Calculated properties

We ran HSEsol on CaAgO2 (C2/m) and found that its calculated smallest direct gap is 1.46 eV, its calculated band gap including spin-orbit coupling is 1.16 eV, its ρ_calc is 5.72 g/cm3 and its E_compound − E_competing phases is -2 meV/atom. When chalcopyrite CuGaS2 (I-42d) is calculated with HSE06, the calculated smallest direct gap is 2.14 eV. When CuGaS2 (I-42d) is measured, the band gap is 2.4 eV (chalcopyrite, 300 K). When LuBiTe3 (R3m) is calculated with HSE06, the calculated smallest direct gap is 1.42 eV. We ran HSE06 on AlSiCN (P3m1) and found that its calculated smallest direct gap is 5.38 eV. When HfGeSe3 (R-3) is calculated with HSE06, the calculated smallest direct gap is 1.46 eV. We ran HSE06 on N4S4O2 (P21/c) and found that its calculated smallest direct gap is 2.45 eV. When Sr6SnO8 (Fm-3m) is calculated with HSE06, the calculated smallest direct gap is 4.07 eV, the calculated band gap including spin-orbit coupling is 3.98 eV, the ρ_calc is 4.95 g/cm3 and the E_compound − E_competing phases is 16 meV/atom. When TlAgV2O6 (C2/c) is calculated with HSE06, the calculated smallest direct gap is 3.98 eV, the ρ_calc is 5.19 g/cm3 and the E_compound − E_competing phases is -15 meV/atom. We ran r2SCAN on La2Bi4O9 (P21/c) and found that its calculated smallest direct gap is 2.99 eV. We ran HSE06 on Sr3AlSb3 (Cmce) and found that its calculated smallest direct gap is 1.05 eV and its calculated band gap including spin-orbit coupling is 0.86 eV. Experiment gives it a band gap of 0.7 eV. We ran HSE06 on calcium ferrite-type MgAl2O4 (Pnma) and found that its calculated smallest direct gap is 7.18 eV. We ran HSE06 on Cu2ZnSiTe2S2 (C2) and found that its calculated smallest direct gap is 1.63 eV. We ran HSE06 on Cu2HgSiS4 (Pmn21) and found that its calculated smallest direct gap is 1.68 eV and its calculated band gap including spin-orbit coupling is 1.68 eV. We ran HSE06 on Ca3MoO6 (R-3) and found that its calculated smallest direct gap is 4.02 eV and its calculated band gap including spin-orbit coupling is 4.01 eV. We ran HSE06 on ordered Tl3Te1.5S0.5 (C2/m) and found that its calculated smallest direct gap is 0.63 eV and its calculated band gap including spin-orbit coupling is 0.00 eV. When TlZnPO4 (P21) is calculated with HSE06, the calculated smallest direct gap is 5.19 eV, the calculated band gap including spin-orbit coupling is 4.91 eV, the ρ_calc is 5.56 g/cm3 and the E_compound − E_competing phases is -20 meV/atom. We ran r2SCAN+U+rVV10 on rhombohedral Bi2Te3 (R-3m) and found that its calculated smallest direct gap is 0.70 eV. Experimentally, it has a smallest direct gap of 0.18 eV. When Cu2HgGeSe3S (Cm) is calculated with HSE06, the calculated smallest direct gap is 0.62 eV. We ran HSE06 on Ag2CdGeTeSe3 (Cm) and found that its calculated smallest direct gap is 0.69 eV. We ran HSE06 on Mg(OH)F (Pnma) and found that its calculated smallest direct gap is 6.96 eV. We ran HSE06 on Cs2ZnSnTe4 (I-42m) and found that its calculated smallest direct gap is 2.17 eV, its calculated band gap including spin-orbit coupling is 1.42 eV, its ρ_calc is 5.03 g/cm3 and its E_compound − E_competing phases is 23 meV/atom. When CaCdW2O8 (I-4) is calculated with r2SCAN, the calculated smallest direct gap is 3.73 eV. We ran HSE06 on hexagonal Li2O2 and found that its calculated smallest direct gap is 4.44 eV. In experiments on it, the optical gap is 3.0 eV (powder, 295 K, UV/Vis diffuse reflectance). When Rb5NdO4 (Pbca) is calculated with HSE06 (remark: 4f levels left out), the calculated smallest direct gap is 2.99 eV. We ran HSE06 on Mg2ZrO4 (Pbam) and found that its calculated smallest direct gap is 5.47 eV and its calculated band gap including spin-orbit coupling is 5.47 eV. We ran HSE06 on Lu2MgS4 (Fd-3m) and found that its calculated smallest direct gap is 2.88 eV. We ran HSE06 on Ag2CdSiSe3S (Cm) and found that its calculated smallest direct gap is 1.65 eV and its calculated band gap including spin-orbit coupling is 1.51 eV. When cristobalite-type BAsO4 is calculated with HSE06, the calculated smallest direct gap is 7.42 eV, the calculated band gap including spin-orbit coupling is 6.96 eV, the ρ_calc is 3.56 g/cm3 and the E_compound − E_competing phases is -73 meV/atom. When it is measured, the density is 3.64 g/cm³ (tetragonal, 298 K). When cotunnite-type SnCl2 is calculated with HSE06, the calculated smallest direct gap is 4.17 eV and the calculated band gap including spin-orbit coupling is 3.86 eV. As measured, it has a band gap of 3.9 eV. We ran HSE06 on Sr3Ga2As4 (C2/c) and found that its calculated smallest direct gap is 1.47 eV. When CuCdAlS3 (Cm) is calculated with r2SCAN, the calculated smallest direct gap is 1.08 eV. We ran HSE06 on CaTi2SnO6 (Amm2) and found that its calculated smallest direct gap is 2.89 eV and its calculated band gap including spin-orbit coupling is 2.89 eV.